DFT results

r2SCAN predicts that tetragonal FrKN4 (space group I41/amd, #141) has a V/N of 23.4 A^3/atom.

r²SCAN+rVV10 predicts that monoclinic C16H12N6O2 (space group P21/c, #14) has a V/N of 9.4 A^3/atom.

r²SCAN+rVV10 predicts that triclinic AuSe6Br2 (space group P-1, #2) has a V/N of 27.1 A^3/atom.

r²SCAN+rVV10 gives monoclinic CsAgMgBr4 (space group P21/m, #11) a V/N of 32.3 A^3/atom.

r²SCAN+rVV10 predicts that orthorhombic RbScCl4 (space group Pbcn, #60) has a V/N of 32.4 A^3/atom.

r2SCAN predicts that cubic ScF3 (space group Pm-3m, #221) has a V/N of 16.4 A^3/atom. As measured, it has a volume of 16.15 Å³/atom (300 K, diffraction).

r2SCAN gives hexagonal GdRh5Si3 (space group P63/m, #176) a V/N of 15.0 A^3/atom.

r2SCAN predicts that tetragonal Ca5Mg4Al (space group P4/mmm, #123) has a V/N of 30.1 A^3/atom.

r²SCAN+U+rVV10 gives triclinic K2MoBrCl6 (space group P1, #1) a V/N of 31.7 A^3/atom.

r²SCAN+rVV10 predicts that monoclinic La5Te6 (space group C2/m, #12) has a V/N of 36.2 A^3/atom.

r2SCAN gives tetragonal Sc4Pd5Al (space group P4/mmm, #123) a V/N of 17.1 A^3/atom.

r2SCAN predicts that RbSr2F6 (space group Fmmm) has a V/N of 17.9 A^3/atom.

r²SCAN+rVV10 gives La2GaAlBr2 (space group P3m1) a V/N of 29.6 A^3/atom.

r2SCAN gives tetragonal Er5Tl3 (space group I4/mcm, #140) a V/N of 27.8 A^3/atom.

r²SCAN+rVV10 predicts that monoclinic K3Y2PuS6 (space group C2/m, #12) has a V/N of 25.9 A^3/atom.

r²SCAN+rVV10 predicts that triclinic C24H12I4N2 (space group P-1, #2) has a V/N of 13.9 A^3/atom. In the lab, it shows a volume of 13.93 Å³/atom (293 K, diffraction).

r2SCAN gives tetragonal Ca2Ir4ZnGa3 (space group P-4m2, #115) a V/N of 18.1 A^3/atom.

r2SCAN gives orthorhombic HfZr2Ni4Si4 (space group Immm, #71) a V/N of 14.1 A^3/atom.

r2SCAN gives trigonal Zn8GaAl6 (space group P-3, #147) a V/N of 16.1 A^3/atom.

r²SCAN+rVV10 predicts that trigonal NaTlCeCl6 (space group P-31c, #163) has a V/N of 31.0 A^3/atom.

r²SCAN+U gives monoclinic Na3Ca2WO6 (space group C2/m, #12) a V/N of 12.7 A^3/atom.

r2SCAN predicts that AgAu2Zn (space group Imm2) has a V/N of 16.6 A^3/atom.

r²SCAN+rVV10 predicts that monoclinic CsAgZnI4 (space group P21/m, #11) has a V/N of 39.0 A^3/atom.

r²SCAN+rVV10 gives triclinic C11H17NO3S (space group P-1, #2) a V/N of 8.7 A^3/atom.

r2SCAN gives tetragonal RhPd2Cu (space group P4/mmm, #123) a V/N of 13.9 A^3/atom.

r2SCAN predicts that hexagonal GdYO2 (space group P63/mmc, #194) has a V/N of 18.3 A^3/atom.

r2SCAN gives trigonal Mo2PtC (space group P-3m1, #164) a V/N of 12.9 A^3/atom.

r2SCAN gives cubic V6MoSi (space group Pm-3, #200) a V/N of 13.4 A^3/atom.

r²SCAN+rVV10 predicts that RbTlMgCl4 (space group P21/m) has a V/N of 29.5 A^3/atom.

r2SCAN gives Sc2NiPdC (space group P4/mmm) a V/N of 15.0 A^3/atom.

r2SCAN gives orthorhombic CsMgAcF6 (space group Imma, #74) a V/N of 18.0 A^3/atom.

r2SCAN gives orthorhombic V11Cr (space group Cmmm, #65) a V/N of 13.2 A^3/atom.